DFT results

MGGAC gives Li2LuMnSe4 (space group P2/m) a net magnetic moment μ of 0.50 Bohr magnetons per atom. HSE03 gives USbTe (space group I4/mmm) a net magnetic moment μ of 0.90 Bohr magnetons per atom. In experiments on USbTe (P4/nmm), the saturation moment per atom is 0.6433 μB (2 K, vibrating-sample magnetometry).